First-principles data

orthorhombic Ga₂PdY (Cmmm) | DFT-PBE | ΔH_f: -0.74 eV/atom
HfW2TiO8 (Cmm2), -1.5% biaxial strain in the (001) plane | revPBE | density of states N(E) averaged over approximately E_F ± 0.4 eV: 0.500 states/eV per atom | strain-induced change in total energy: 5.520 meV per atom | average in-plane normal stress (+ tensile, − compressive): -4.562 GPa
PdSn (Pnma) | TPSS | mean atomic volume: 19.2 A^3/atom; vs experiment: volume = 18.74 Å³/atom (diffraction)
tetragonal perovskite lead titanium oxide, +1.5% (001) biaxial strain | GW (G0W0@PBE) | calculated band gap: 3.32 eV
monoclinic InScY₆N₈ (C2/m), uniaxial strain ε = +2.4% along [001] | PBEsol0 | calculated minimum vertical band gap: 2.251 eV
o-hafnium dioxide (Pca2₁) | DFT-PBEsol | energy difference ΔE with respect to the P42/nmc phase: -25.02 meV per atom
NaLaRu2O6 (P4/mmm) | optB88-vdW (remark: doubtful: it includes the strain energy of another functional's geometry) | ΔH_f: -2.00 eV/atom
orthorhombic sodium magnesium fluoride (Pnma) | DFT-PBEsol | a-axis length: 5.495 Å | lattice parameter b: 7.654 Å | c lattice constant: 5.348 Å | ρ: 3.079 g/cm3 | avg. NN distance r_NN: 2.044 Å | distance from sodium to the closest atom in its first coordination shell: 2.289 Å; vs experiment: a = 5.486, b = 7.666, c = 5.361 Å (293 K, powder X-ray diffraction, on the paper's own axes), density = 3.06 g/cm³ (orthorhombic perovskite (neighborite))